DFT results

According to r2SCAN meta-GGA, AlRuO$_{3}$ in P2/c has a density of 6.17 g/cm³, a decomposition energy ΔE$_{d}$ (compound minus competing phases) of 95 meV atom⁻¹, an E$_{coh}$ per atom of 5.78 eV/atom and a N(E$_{F}$) of 0.12 per eV per atom.

According to r2SCAN meta-GGA, PdRu2O4 in P21/c has a density of 7.80 g/cm³, a decomposition energy ΔE$_{d}$ (compound minus competing phases) of 164 meV atom⁻¹, an E$_{coh}$ per atom of 4.87 eV/atom and a N(E$_{F}$) of 0.43 per eV per atom.

According to r2SCAN meta-GGA, ruthenium sesquioxide in C2/c has a ΔH$_{f}$ of -0.95 eV/atom.

According to r2SCAN meta-GGA, TaRe3Co8B4 in Pm has a total magnetic moment per atom of 0.00 μB/atom.

According to r2SCAN meta-GGA, La$_{2}$MnIrN$_{4}$ in Cmmm has a mean atomic volume of 13.8 Å^3/atom.

At the r2SCAN meta-GGA level, Pd$_{3}$Te$_{2}$ in Cmcm shows a mean atomic volume of 19.8 Å^3/atom.

According to r2SCAN meta-GGA, V6Si2AsSe6 in P1 has a density of 5.26 g/cm³, a decomposition energy ΔE$_{d}$ (compound minus competing phases) of 286 meV atom⁻¹, an E$_{coh}$ per atom of 4.28 eV/atom and a N(E$_{F}$) of 0.36 per eV per atom.

At the r2SCAN meta-GGA level, SrYSnSb$_{3}$ in P4mm shows a mean atomic volume of 29.8 Å^3/atom.

At the r2SCAN meta-GGA level, Ba$_{7}$Mo$_{4}$Tc$_{4}$O$_{24}$ in P$\bar{4}$3m shows a density of 6.83 g/cm³, a decomposition energy ΔE$_{d}$ (compound minus competing phases) of 68 meV atom⁻¹, an E$_{coh}$ per atom of 5.82 eV/atom and a N(E$_{F}$) of 0.16 per eV per atom.

At the r2SCAN meta-GGA level, MgS in P42/mnm shows a mean atomic volume of 23.6 Å^3/atom. As measured, MgS (Fm-3m) has a volume of 17.61 Å³/atom (diffraction).

According to r2SCAN+rVV10, Pb$_{3}$SnTe$_{4}$ in P4/mmm has a ΔH$_{f}$ of -0.43 eV/atom.

According to r2SCAN meta-GGA, Sc$_{9}$C$_{2}$S$_{8}$ in P$\bar{1}$ has a density of 3.44 g/cm³, a decomposition energy ΔE$_{d}$ (compound minus competing phases) of -2 meV atom⁻¹, an E$_{coh}$ per atom of 5.88 eV/atom and a N(E$_{F}$) of 0.28 per eV per atom.

According to r2SCAN meta-GGA, EuTa2S6 in P21/c (remark: the magnetic order is undecided) has a highest magnetic moment on any atom of 6.70 μB, a magnetization of 0.00 T, a magnitude of the spin polarisation of the Fermi-level density of states of 0.00 % and a lowest energy among non-FM spin configurations, referenced to FM of -2 meV per magnetic atom.

According to r2SCAN meta-GGA, NaPdZn in P2/m has a total magnetic moment per atom of 0.00 μB/atom.

At the r2SCAN+rVV10 level, Mg$_{4}$SnO$_{5}$ in I4/m shows a total magnetic moment per atom of 0.00 μB/atom.

At the r2SCAN meta-GGA level, AuSbO$_{4}$ in P2$_{1}$/m shows a mean atomic volume of 12.7 Å^3/atom.

According to r2SCAN+U, GeV$_{2}$O$_{4}$ in Fd$\bar{3}$m has a ΔH$_{f}$ of -2.13 eV/atom.

According to G0W0 from r2SCAN, magnesium carbodiimide in I$\bar{4}$2d has a smallest direct bandgap in single-shot GW (G₀W₀) with spin–orbit effects of 5.83 eV and a lowest direct bandgap relative to the fundamental bandgap (one-shot GW with spin-orbit interaction) of 0.00 eV.

At the r2SCAN meta-GGA level, Y3SbAs2 in P-3m1 shows a mean atomic volume of 26.3 Å^3/atom.

At the r2SCAN+U level, vanadium(III) oxyfluoride in P2$_{1}$ shows a modulus of rigidity of 84 GPa and a Young's modulus of 215 GPa.

According to r2SCAN meta-GGA, Fe6NiPt in Fm-3m has a density of 9.84 g/cm³, a decomposition energy ΔE$_{d}$ (compound minus competing phases) of 98 meV atom⁻¹, an E$_{coh}$ per atom of 4.84 eV/atom and a N(E$_{F}$) of 1.01 per eV per atom.

According to GGA-PBEsol, Nb$_{2}$CN in P6$_{3}$/mmc has a total magnetic moment per atom of 0.00 μB/atom.

At the r2SCAN meta-GGA level, the (21$\bar{3}$0) face of ScAlCO in P6$_{3}$mc shows a γ$_{surf}$ of 1.98 J/m².

According to r2SCAN+rVV10, Te$_{2}$Se$_{2}$O$_{3}$ in P$\bar{6}$2c has a calculated E$_{g}$ of 0.64 eV.